Calculated properties

Ba2SrTeO6 in C2/m was studied in HSEsol, where its net magnetic moment μ equals 0.0 μB per atom. Within PBE, La₄Pb₃ in I4̄3d is found to have an atomic volume of 35 Å³/atom. As measured, it has a volume of 33.81 Å³/atom (diffraction). CsK₂As₇ in Cc was studied in r2SCAN, where its net magnetic moment μ equals 0.0 μB per atom. MnSbO₄ in I4₁md was studied in a test of r2SCAN+U's magnetic order (no splitting calculated), where its HSE06-calculated average altermagnetic (AM) splitting of opposite-spin bands equals 0.000 eV. Within r2SCAN+rVV10, Cd₃SnAs₂Te₂ in Pmc2₁ is found to have an atomic volume of 32 Å³/atom. Within G₀W₀@HSE06, ZnMn₄O₅ in I4̄ (start: HSE06) is found to have an E_g (G0W0/HSE06) of 2.44 eV, a minimum spin-conserving direct band gap (HSE06+G0W0) of 2.50 eV, a CBM spin splitting ΔE_CBM (G₀W₀/HSE06) of 0.00 eV and a VBM spin splitting (G0W0, HSE06 starting point) of 0.00 eV. Within PBE, CsFeO(SeO₃) in P2₁ is found to have a largest atom-resolved magnetic moment of 3.21 μ_B, a μ_0M of 0.00 T and a ferromagnetic stabilization energy relative to the lowest competing magnetic order of -489 meV per magnetic atom. CuTaTe₂Se in Pnma was studied in r2SCAN+D4, where its atomic volume equals 25 Å³/atom. Within r2SCAN, ScReSi in P6̄2m is found to have an incompressibility of 185 GPa. Rb₂BaSnTe₄ in I4̄2m was studied in r2SCAN+rVV10, harmonic, where its r2SCAN frequency of the lowest optical mode at Γ (negative values denote imaginary frequencies) equals 41 cm-1, its frequency of the top phonon branch at Γ at the r2SCAN level, ignoring LO-TO splitting equals 173 cm-1, its lowest wavenumber of the cell-doubling phonons calculated with r2SCAN (negative if imaginary) equals -23 cm-1, its phonon ω_min (r2SCAN, negative if imaginary, else 0) equals -23 cm-1 and its highest r2SCAN phonon frequency equals 181 cm-1. Within HSE06, KV₂OF₅ in Imma is found to have a calculated energy gap of 0.0 eV. Within r2SCAN, K₃Ag₃F₁₃ in P1̄ (remark: the magnetic order is undecided) is found to have a net magnetic moment μ of 0.1 μB per atom. anticotunnite Li₂S was studied in r2SCANh, where its atomic volume equals 14 Å³/atom. Experiment gives Li2S (Fm-3m) a volume of 15.62 Å³/atom (diffraction). Within r2SCAN+rVV10, Rb₃As₇ in Cm is found to have an atomic volume of 36 Å³/atom. In experiments on Rb3As7 (P21/c), the volume is 33.38 Å³/atom (diffraction). GdCuGa3 in I4mm was studied in r2SCAN, where its ρ equals 8.03 g/cc, its decomposition energy (negative if stable) equals -31 meV per atom, its energy of cohesion equals 3.82 eV per atom and its N(E_F) equals 0.23 per eV per atom. LaPdAl₄ in Pmma was studied in r2SCAN, where its E_f equals -0.6 eV per atom.